Calculated properties

| crystal | symmetry | case | theory | remark | result | expt. |
|---|---|---|---|---|---|---|
| LiYGa<sub>4</sub> | P-6m2, no. 187 | - | SevenNet-0 (machine-learned potential) | - | volume per atom 18.8 Å^3/atom | volume 18.48 Å³/atom (diffraction) |
| greenockite (cadmium sulfide) | - | (11-20)-oriented surface, 8.3 Å film | LAK | doubtful: it includes the strain energy of another functional's geometry | surface energy σ 0.49 J m⁻² | - |
| zinc blende mercury selenide(110) surface | F-43m, no. 216 | 4.3 Å film | DFT-PBEsol | - | ionization potential 5.32 eV | HgSe (F-43m): ionisation energy 5.8 eV (photoelectric threshold) |
| sapphire (alumina) | - | (10-11)-oriented surface, 9.9 Å film | HSE06@PBE | - | electron affinity χ 3.06 eV | Al2O3 (amorphous): electron affinity 3 eV |
| AlBAsSb | R3m, no. 160 | neutral missing As atom, 28-atom cell | rSCAN | - | electronic density of states near the Fermi level (within about 0.4 eV) 0.151 states/eV per atom | - |
| cubic K3Sb | Fm-3m | - | HSE06@PBE | - | calculated lowest direct bandgap 1.457 eV | band gap 1.4 eV (cubic, p-type photocathode) |
| WTiO<sub>4</sub>(100) surface | Imm2, no. 44 | 8.0 Å film | DFT-r2SCAN | - | electronic density of states near the Fermi level (within about 0.2 eV) 0.183 states/eV per atom; spin polarization near the Fermi level 96.24 %; maximum local spin moment 1.226 Bohr magnetons | - |
| LaCuGe | P6<sub>3</sub>/mmc, no. 194 | - | DFT-PBEsol | - | unit-cell edge length a 4.280 Å; cell parameter along the c axis 8.026 Å; ρ<sub>calc</sub> 7.174 g cm⁻³; average nearest-neighbour interatomic distance 2.708 Å; shortest interatomic contact 2.471 Å | - |
| CdZnS<sub>2</sub> | P6<sub>3</sub>mc, no. 186 | neutral antisite Cd on the Zn sublattice, 32-atom cell, from the pure elements | PBE+D4 | doubtful: it includes the strain energy of another functional's geometry | formation energy E<sub>f</sub> 0.22 eV | - |
| CsNiCl3-type cesium cadmium bromide(10-10) surface | - | 6.6 Å film | DFT (LDA) | doubtful: it includes the strain energy of another functional's geometry | surface energy σ 0.13 J m⁻² | - |
| HfMoN<sub>2</sub>(11-20) surface | P-6m2, no. 187 | 6.0 Å film | DFT-PBEsol | - | electronic density of states near the Fermi level (within about 0.2 eV) 0.894 states/eV per atom | - |
| ZrTiSi<sub>4</sub> | Amm2, no. 38 | - | DFT (LDA) | - | unit-cell edge length a 3.591 Å; lattice constant b 3.572 Å; cell parameter along the c axis 13.95 Å; ρ<sub>calc</sub> 4.666 g cm⁻³; average nearest-neighbour interatomic distance 2.514 Å; shortest interatomic contact 2.387 Å | - |